Simulation summary

We ran DFT-HSE06 on Ta$_{4}$PtNi (101) (space group P4/mcc, tetragonal) (film thickness 5.9 Å) and found that its vacuum work function is 4.30 eV.

When neutral antisite yttrium on the tellurium sublattice (Y$_{Te}$) (site 1 of 2) in Y$_{4}$IrTe$_{3}$ (space group Cmmm, orthorhombic) (periodic cell with 32 atoms) is calculated with DFT-r2SCAN, the average outward relaxation of the first-neighbor shell around the defect is 0.266 Å and the largest atomic shift in the host crystal is 0.314 Å.

We ran vdW-DF2 on InAl$_{2}$NP$_{2}$ (space group Imm2, orthorhombic) and found that its electron effective mass m* is 0.18 m0.

When the neutral vanadium vacancy (Vac$_{V}$) (14-fold site) in Ti$_{4}$V$_{9}$ (space group R$\bar{3}$m, rhombohedral) (periodic cell with 52 atoms) is calculated with DFT-HSE06, the density of electronic states g(E) within roughly 0.4 eV on either side of the Fermi level is 1.008 states/eV per atom.

We ran DFT-r2SCAN on a neutral Ti-on-Sr antisite in SrTiF5 (space group C2/c) (28-atom cell) and found that its net spin magnetization integrated over the cell is 6 μ_B and its highest spin magnetic moment among all atomic sites is 1.411 μ_B.

When a gallium dopant on a zinc site (Ga$_{Zn}$) (site 2 of 3) in CdZnSSe (space group Pmm2, orthorhombic) (1 in every 6 substituted) is calculated with MS0, the computed largest gap near E$_{F}$ is 1.156 eV and the computed gap between the highest occupied and lowest unoccupied levels is 0.000 eV. As measured, Cd0.5Zn0.5S0.5Se0.5 (wurtzite, P63mc) has a band gap of 2.43 eV (film, 300 K, optical transmission).

We ran DFT-r2SCAN on Zn substituting for Mg in Mg2Pt9Ag (space group P4/mmm) (1 in 4) and found that its cell parameter a is 3.949 Å, its lattice parameter c is 11.75 Å, its average distance from the impurity site to the 12 nearest atoms is 2.760 Å and its change in average atomic volume is -0.447 %.

We ran DFT-HSE06 on Zr$_{3}$CuAl$_{3}$Si$_{2}$ (10$\bar{1}$0) (space group P$\bar{6}$2m, hexagonal) (film thickness 11.6 Å) and found that its vacuum work function is 3.50 eV.

We ran DFT-HSE06 on the neutral calcium vacancy (V$_{Ca}$) (site 2 of 2) in Ca$_{4}$LaSe$_{5}$ (space group I4/mmm, tetragonal) (periodic cell with 30 atoms) and found that its density of electronic states g(E) within roughly 0.4 eV on either side of the Fermi level is 0.055 states/eV per atom.

When an iodine dopant on a chlorine site (I$_{Cl}$) (2-fold site) in WCl$_{3}$Br (space group C2/m, monoclinic) (x_I = 16.7%) is calculated with r2SCAN+D3(BJ), the cell parameter a is 12.56 Å, the unit cell dimension b is 6.743 Å, the lattice parameter c is 8.039 Å, the average distance from the impurity site to the 2 nearest atoms is 2.665 Å and the change in average atomic volume is 6.654 %.

We ran optB88-vdW on a neutral B interstitial in Sc6ZnIn (space group P4/mmm) (32-atom cell) (remark: doubtful: the cell, or its vacuum, may be too small for this result) and found that its density of electronic states g(E) within roughly 0.4 eV on either side of the Fermi level is 1.238 states/eV per atom.

We ran DFT-HSE06 on the neutral zirconium vacancy (V$_{Zr}$) (site 3 of 3) in Zr$_{3}$Ta$_{2}$AlC$_{2}$ (space group P3m1, trigonal) (32-atom supercell, referenced to the pure elements) (remark: doubtful: it includes the strain energy of another functional's geometry) and found that its energy of formation is 4.79 eV.

We ran DFT-r2SCAN on the neutral indium vacancy (V$_{In}$) in LaRhIn (space group P31m, trigonal) (periodic cell with 27 atoms) and found that its average outward relaxation of the first-neighbor shell around the defect is 0.035 Å and its largest atomic shift in the host crystal is 0.266 Å.

When Y$_{2}$Cr$_{2}$CSi$_{2}$ (space group C2/m, monoclinic) is calculated with SevenNet-0 (machine-learned potential) (remark: without LO-TO splitting), the highest phonon wavenumber at q = 0 (without LO–TO splitting) is 822 1/cm.

We ran rSCAN on Ga$_{5}$P$_{3}$As$_{2}$ (space group Imm2, orthorhombic) (remark: doubtful) and found that its electron effective mass m* is 0.10 m0.

We ran PBEsol+U on LaCrF6 (space group Fm-3m) (remark: doubtful) and found that its reciprocal of the direction-averaged inverse hole effective mass is 6.071 m0.